Q: What does hybrid DFT (HSE06) give for TlRb2I3 [Immm, no. 71] ((001)-plane biaxial strain: +1.5%) (remark: without LO-TO splitting)?
A: The highest optical phonon frequency at Γ is 71 cm^-1.

Task: estimate the AM05 result for titanium monosilicide [Cmcm, no. 63].
Answer: electronic DOS in a window of about ±0.2 eV centered on the Fermi energy 0.381 states/eV per atom and mean Fermi velocity ⟨vF⟩ 3.355 10⁵ m/s

Task: estimate the MS-B86bl result for SnPb2F8 [C2/m, no. 12].
Answer: hole effective mass mh* harmonically averaged over directions 1.889 m_0

Q: What does hybrid DFT (HSE06) give for silver gallium sulfide [R3m, no. 160] (remark: doubtful: it includes the strain energy of another functional's geometry)?
A: The heat of formation is -0.4 eV/atom.
Measurements on AgGaS2 (I-42d) find a formation enthalpy of -0.7846 eV/atom (298 K, EMF).

Q: What does DFT (PBEsol) give for HfIn2Cl2Br4 [C2/m, no. 12]?
A: The theoretical minimum direct band gap is 2.535 eV.

Task: estimate the rMS-RPBEl result for ZnYPO [R-3m, no. 166].
Answer: heat of formation -1.8 eV/atom

Q: What does r2SCAN+D3(BJ)-ATM give for MoTa3SiP3 [Amm2, no. 38]?
A: The atomic volume is 15 Å³/atom.

Q: What does DFT (r2SCAN) give for In8NP7 [P-4m2]?
A: The heat of formation is -0.3 eV/atom.

Q: What does DFT (r2SCAN) give for AlGaInP3 [P3m1, no. 156] (+1.5% biaxial strain in (0001), no Poisson relaxation)?
A: The strain energy is 5.770 meV/atom and the average in-plane normal stress (+ tensile, − compressive) is 2.771 GPa.

Q: What does DFT-LDA give for GaIr2Sc [Fm-3m, no. 225]?
A: The electronic DOS in a window of about ±0.2 eV centered on the Fermi energy is 0.102 states/eV per atom.

Task: estimate the hybrid DFT (HSE06) result for Ba2Al4Si3Sn [P-4m2].
Answer: heat of formation -0.2 eV/atom

Q: What does PET-OMAD-S (machine-learned potential) give for rocksalt indium monoselenide [Fm-3m, no. 225] (+2.25% biaxial strain in (001), no Poisson relaxation)?
A: The strain energy is 8.778 meV/atom and the average in-plane normal stress (+ tensile, − compressive) is 2.364 GPa.

Task: estimate the PET-OMAD-S (machine-learned potential) result for CdZn3Mg2Se4Te2 [P1, no. 1].
Answer: transverse acoustic velocity vT in polycrystalline form 1.933 km s⁻¹ and Debye temperature from elastic constants 216.7 K

Q: What does DFT (PBEsol) give for ordered In0.2Ga0.2Al0.6Sb [R3m, no. 160] (remark: doubtful: the gap is so narrow that the bands may be crossed or inverted)?
A: The theoretical minimum direct band gap is 0.132 eV.

Q: What does DFT (PBEsol) give for Ga2Al2As3Sb [C2] (remark: doubtful)?
A: The static relative permittivity is 14.

Task: estimate the mBEEF result for BaIrGeO6 [P312] (remark: not the ground state).
Answer: magnetic moment per atom 0.3 μB/atom

Q: What does rVV10 give for Hf2SnS6 [P-3m1]?
A: The atomic volume is 23 Å³/atom.

Q: What does MACE-MPA-0 (machine-learned potential) give for Pt8B3C [P4/mmm]?
A: The atomic volume is 13 Å³/atom.

Q: What does r2SCAN+D3(BJ)+SOC give for ordered In0.25Ga0.75As0.25Sb0.75 [R3m, no. 160] (remark: doubtful: it includes the strain energy of another functional's geometry)?
A: The heat of formation is -0.2 eV/atom.

Q: What does BEEF-vdW give for PbFeMn2 [P4/mmm, no. 123]?
A: The lowest optical phonon frequency at Γ (imaginary shown as negative) is 105.9 cm^-1.

Q: What does DFT (r2SCAN) give for Cu2ThK2S4 [C2/m, no. 12] ((100)-plane biaxial strain: +1%)?
A: The a-axis length is 14.51 angstrom, the b-axis lattice constant is 4.053 angstrom, the unit-cell parameter c is 7.694 angstrom, the density is 4.439 g/cm^3, the ⟨dNN⟩ is 2.592 angstrom and the distance from potassium to the closest atom in its first coordination shell is 3.189 angstrom.
As measured, Cu2ThK2S4 (C2/m) has a = 14.522, b = 4.026, c = 7.566 Å (on the paper's own axes).

Task: estimate the DFT (PBEsol) result for CaCo2SiGa [I4mm].
Answer: lowest optical phonon frequency at Γ (imaginary shown as negative) 157.0 cm^-1

Q: What does hybrid DFT (HSE06) give for BaAsO3 [Fm-3m]?
A: The heat of formation is -1.8 eV/atom.

Q: What does DFT (r2SCAN) give for PbCoRuO6 [P312, no. 149] (external pressure of 8 GPa) (remark: without LO-TO splitting)?
A: The highest optical phonon frequency at Γ is 693 cm^-1.

Q: What does DFT (r2SCAN) give for Be2RbF5 [C2, no. 5]?
A: The distance from fluorine to the closest atom in its first coordination shell is 1.489 angstrom and the longest F–X distance (X = first-shell neighbor) is 1.577 angstrom.

Task: estimate the DFT (PBEsol) result for Cs2AsCl5 [I4mm].
Answer: Hill shear modulus 5.80 GPa, polycrystalline Young's modulus (Hill) 14.70 GPa, C11 16.58 GPa, C12 6.01 GPa and C13 8.14 GPa

Task: estimate the PBEsol on HSE06 bands+SOC result for Y2SSe2 [Immm, no. 71] ((100)-plane biaxial strain: -3%).
Answer: isotropically averaged electron mobility μe at room temperature 67.67 cm²/Vs, average electron mobility in the strained plane at room temperature 52.24 cm²/Vs, μn (300 K, normal to strain plane) 98.51 cm²/Vs, one-third of the trace of the hole mobility tensor at room temperature 68.03 cm²/Vs, mean mobility of holes parallel to the strained plane at room temperature 57.51 cm²/Vs and hole mobility μh normal to the plane of strain at room temperature 89.09 cm²/Vs

Q: What does B3PW91 give for hafnium silicate [I41/amd, no. 141] (+0.5% strain applied along the [001] axis)?
A: The theoretical minimum direct band gap is 7.846 eV, the strain energy is 0.284 meV/atom and the uniaxial normal stress (compression negative) is 2.020 GPa.

Task: estimate the DFT (r2SCAN) result for Ti2Ba3Se6 [I4/mmm, no. 139] (remark: doubtful).
Answer: lowest optical phonon frequency at Γ (imaginary shown as negative) -337.7 cm^-1

Q: What does DFT (r2SCAN) give for AgCs5Br4 [I4/mmm, no. 139]?
A: The heat of formation is -1.7 eV/atom.

Task: estimate the PET-OMat-S+D3(BJ) (machine-learned potential) result for ordered SrSe0.8Te0.2 [I4/m, no. 87] (remark: without LO-TO splitting).
Answer: highest optical phonon frequency at Γ 172 cm^-1

Q: What does DFT (r2SCAN) give for AlW2 [I4/mcm, no. 140]?
A: The ρph(300 K) in the ab plane is 74.61 uOhm cm, the phonon-limited electrical resistivity ρc at room temperature is 28.86 uOhm cm, the electron-phonon coupling parameter is 0.591 and the conduction-electron mean free path at room temperature is 3.495 nm.